DFT results

## anti-CdI2-type dititanium monoxide (P-3m1), -1% [1-100] uniaxial strain
GGA-PBEsol results
volume: 11.8 Å³ per atom

## hexagonal Mn2Ge (P63/mmc), +0.5% equibiaxial strain in (0001)
WC results
density of states within about 0.2 eV of the Fermi level: 0.932 states/eV per atom
spin polarisation near the Fermi level: -28.92 %
largest spin moment on one atom: 2.637 μB

## ZrMo4 (R-3m)
PET-OMat-S (machine-learned potential) results
volume: 16.8 Å³ per atom

## tetragonal ZnAgAu5 (P4/mmm)
r²SCAN results
density of states within about 0.2 eV of the Fermi level: 0.259 states/eV per atom

## monoclinic GaCsTe2 (C2)
BLYP results
calculated smallest direct gap: 1.644 eV

## rhombohedral SnIn2CaO6 (R3), +1.5% equibiaxial strain in (10-10)
HISS results
calculated band gap: 4.18 eV

## rhombohedral SrBaS2O8 (R-3)
HSE06+BSE results
binding energy of the lowest direct exciton: 1.119 eV
refractive index at 589 nm with excitons: 1.701

## monoclinic TlKRb2Br4 (P2/m)
HSE results
calculated band gap: 4.66 eV

## hexagonal Zn3Ti4 (P6/mmm)
SevenNet-0 (machine-learned potential) results
formation energy: -0.20 eV per atom

## orthorhombic Zn2CaSiGe (Cmcm)
PET-MAD-S 1.6 (machine-learned potential) results
highest zone-centre vibration of the computed cell: 360.8 cm⁻¹

## monoclinic BiGaSe (P21/m), with the lattice vectors of AlBiSe
MN12-SX results
calculated smallest direct gap: 1.032 eV

## LuScO4 (Cm)
HSE results
remark: doubtful
hole mass (harmonic mean over directions): 1.813 m_e

## monoclinic NbTaO2Br4I2 (Cm), +0.8% [001] uniaxial strain
r²SCAN+rVV10 results
energy relative to the unstrained cell: 0.103 meV/atom
uniaxial stress, positive in tension: 0.153 GPa

## MgZnO2 (P-4m2)
PBEsol on HSE06 bands with spin–orbit coupling results
electron mobility at 300 K (mean over directions): 217.4 cm²/(V s)
electron mobility at 300 K (in the basal plane): 218.1 cm²/(V s)
electron mobility at 300 K (along c): 215.8 cm²/(V s)
electron mobility at 300 K (along the stress): 215.8 cm²/(V s)
electron mobility at 300 K (across the stress, on average): 218.1 cm²/(V s)

## cubic HgMg3Te4 (P-43m)
SCAN+rVV10 results
volume: 33.4 Å³ per atom

## tetragonal InMoHf2 (P4/mmm)
WC results
bulk modulus: 134 GPa

## cubic InAgPdHf (F-43m)
rMS-RPBEl results
volume: 18.1 Å³ per atom

## ZnGeN2 (R-3m)
GGA-PBEsol results
elastic constant C13: 95.25 GPa
elastic constant C33: 422.6 GPa
elastic constant C44: 54.72 GPa
Poisson's ratio (Hill average): 0.297
longitudinal speed of sound in a polycrystal: 6.961 km/s
transverse speed of sound in a polycrystal: 3.741 km/s

## thortveitite-type indium pyrosilicate
PET-OMAD-S (machine-learned potential) results
volume: 12.1 Å³ per atom
measured: volume = 11.89 Å³/atom (300 K, diffraction)

## tetragonal tantalum monophosphide (I41md), uniaxial ε_[110] = -2.4%, ε_⊥ = 0
PET-MAD-S 1.6+D3(BJ) (machine-learned potential) results
lowest optical phonon at the zone centre (negative if imaginary): 138.9 cm⁻¹

## monoclinic HfCu2Ba2SeS4 (C2/m)
MACE-MPA-0 (machine-learned potential) results
formation energy: -1.39 eV per atom

## orthorhombic Sn4SrS5 (Immm)
PET-OMAD-S (machine-learned potential) results
volume: 24.3 Å³ per atom

## monoclinic In3AlP4 (Cm)
HSE results
remark: doubtful: it includes the strain energy of another functional's geometry
energy of mixing from InP and AlP in the P63mc structure: 16.40 meV/atom

## monoclinic Ag2La2Ca2SeS5 (Cm)
GGA-PBEsol results
lowest optical phonon at the zone centre (negative if imaginary): 33.04 cm⁻¹

## triclinic V2Li2Se5S (P1)
GGA-PBEsol results
remark: doubtful: it relaxed to a cell whose proportions differ from the given one's by over 8%
hole mass (harmonic mean over directions): 1.145 m_e
shear modulus (Hill average): 5.26 GPa
Young's modulus (Hill average): 14.50 GPa
highest zone-centre vibration of the computed cell: 537.2 cm⁻¹
energy of mixing from LiVSe3 and LiVS3 in the Cm structure: 5.139 meV/atom
Poisson's ratio (Hill average): 0.377

## hexagonal PdPt4La (P-6m2)
AM05+SOC results
density of states within about 0.2 eV of the Fermi level: 0.736 states/eV per atom

## hexagonal SnTi4PN2 (P-6m2)
r²SCAN results
phonon-limited resistivity at 300 K: 32.0 μΩ cm

## Ba2SrWO6 (Fm-3m)
HSEsol results
volume: 15.5 Å³ per atom

## Ba2AlNbO6 (Fm-3m)
HSE results
lattice constant a: 7.950 Å
density: 6.485 g/cm³
mean distance to the nearest neighbour: 2.145 Å

## trigonal Al3InP3As (P3m1)
r²SCAN results
formation energy: -0.60 eV per atom

## γ′-tetranickel nitride, -1.6% equibiaxial strain in (001)
r²SCAN results
volume: 9.9 Å³ per atom

## rhombohedral aluminium monoxycarbide (R-3m)
TPSS results
electron effective mass: 0.28 electron masses